First-principles data

HfMoP2 in P-3m1, +3.6% uniaxial strain along [11-20] by PBE → mean atomic volume 16 Å^3/atom
Ge3Si3N8 in C2, +2.4% biaxial strain in the (010) plane by PET-OMat-S (machine-learned potential) → mean atomic volume 11 Å^3/atom
Hg2ScSe3F in P-6m2 by PET-OMat-S (machine-learned potential) → mean atomic volume 21 Å^3/atom
CrVSi2 in P2_1 by RPBE → mean atomic volume 13 Å^3/atom
Zn2SSe in P-4m2, +1.5% biaxial strain in the (001) plane by rVV10 → mean atomic volume 22 Å^3/atom
CSi2 in C2/m by PBE → mean atomic volume 13 Å^3/atom
AlNiCoFe in P4mm by PBEsol → mean atomic volume 11 Å^3/atom
PdIrSc in Imma by MACE-MPA-0 (machine-learned potential) → mean atomic volume 17 Å^3/atom
CuNiHf2 in Amm2, -0.5% biaxial strain in the (001) plane by PBE → mean atomic volume 17 Å^3/atom
AlB3N4 in P-43m by PBEsol → mean atomic volume 7 Å^3/atom
CuK5Se3 in P-62m by PBE+D3 → mean atomic volume 35 Å^3/atom
TaAgO3 in Cmcm by PBE → mean atomic volume 18 Å^3/atom [measured: TaAgO3 (R3c): volume 12.10 Å³/atom (diffraction)]
Ga3AlAs4 in I-42m, +2% uniaxial strain along [100] by GFN1-xTB (tight binding) → mean atomic volume 24 Å^3/atom
SnSi2 in I-4m2, -0.75% biaxial strain in the (001) plane by LDA → mean atomic volume 23 Å^3/atom
Fe3Co2Ni7 in Pmmm, -1% biaxial strain in the (001) plane by MACE-MPA-0 (machine-learned potential) → mean atomic volume 11 Å^3/atom
K2TaNbO6 in P4/mmm, -1.2% uniaxial strain along [001] by PBE → mean atomic volume 13 Å^3/atom